Calculated properties

1. InCu3O2 (No. 3): MACE-MPA-0+D3(BJ) (machine-learned potential) (remark: doubtful: it relaxed to a cell whose proportions differ from the given one's by over 8%) lowest ω_opt(Γ) (< 0 if imaginary) 20.31 cm⁻¹
2. Ag2InBSe4 (No. 82): LDA (remark: without LO-TO splitting) ω_max(Γ) 545 cm⁻¹
3. BaSr2In (No. 139): r2SCAN+SOC density of states within about 0.2 eV of the Fermi energy 0.818 states/eV per atom
4. barium calcium tungstate (No. 225): G0W0+BSE lowest direct exciton binding energy 0.880 eV, refractive index at 589 nm including excitonic effects 2.194
5. Re3Si4 (No. 139), on the lattice of Mn3Si4: PET-OMat-S (machine-learned potential) lowest ω_opt(Γ) (< 0 if imaginary) 101.2 cm⁻¹
6. NiCu3Ag2 (No. 164), +1% uniaxial strain along [0001]: optB88-vdW density of states within about 0.2 eV of the Fermi energy 0.477 states/eV per atom, elastic strain energy 0.789 meV per atom, uniaxial stress (tension positive) 1.494 GPa
7. LaAgCdSb2 (No. 156): r2SCAN lowest ω_opt(Γ) (< 0 if imaginary) 42.58 cm⁻¹
8. orthorhombic magnesium silicon nitride, +1.5% biaxial strain in the (100) plane: PBEsol ε(0) 9.2 [experiment: unstrained MgSiN2 (Pna21): static permittivity = 9.5 (powder)]
9. NiIn2 (No. 225): PBEsol mean atomic volume 19.2 Å³ per atom
10. CoNi5 (No. 123), -0.8% uniaxial strain along [110]: PBEsol mean atomic volume 10.4 Å³ per atom
11. SnSi2 (I-4m2): PBEsol bulk modulus 70 GPa
12. MoTeSe (No. 8): LDA hole effective mass mh* harmonically averaged over directions 1.116 m₀
13. cobalt monoboride (No. 62): TPSS mean atomic volume 7.6 Å³ per atom [experiment: volume = 7.86 Å³/atom (diffraction)]
14. ordered Sc0.5In0.25Al0.25N (No. 156), at 4 GPa: PBEsol (remark: doubtful: the cell's symmetry or starting geometry may have kept it from a lower structure) computed band-gap energy 1.83 eV
15. InGaN2 (P3m1), at 1.5 GPa: PBEsol (remark: without LO-TO splitting) ω_max(Γ) 654 cm⁻¹
16. Hf3Co (No. 123): r2SCAN (remark: without LO-TO splitting) ω_max(Γ) 149 cm⁻¹
17. TlInBi2S4 (No. 166), 2 + 2 superlattice: AM05 ΔHf -0.47 eV atom⁻¹
18. Al2NP (No. 8): PBEsol ΔHf -0.83 eV atom⁻¹
19. In3AlAs4 (R3m): PET-MAD-S 1.6 (machine-learned potential) (remark: without LO-TO splitting) ω_max(Γ) 363 cm⁻¹
20. Sr2LaAl9 (No. 166): PET-OMat-S (machine-learned potential) ΔHf -0.29 eV atom⁻¹
21. MgYAu2Zn2 (No. 164): HSE06 (remark: without LO-TO splitting) ω_max(Γ) 235 cm⁻¹
22. SnPbGe4S2Te4 (No. 8), +1.5% biaxial strain in the (001) plane: DD-PBE0 computed lowest direct band-gap energy E_dir 0.794 eV
23. Ga3AlN3Sb (No. 8): HSE06 (remark: without LO-TO splitting) ω_max(Γ) 608 cm⁻¹
24. NaNb3O8 (C2/c): PBEsol ΔHf -2.66 eV atom⁻¹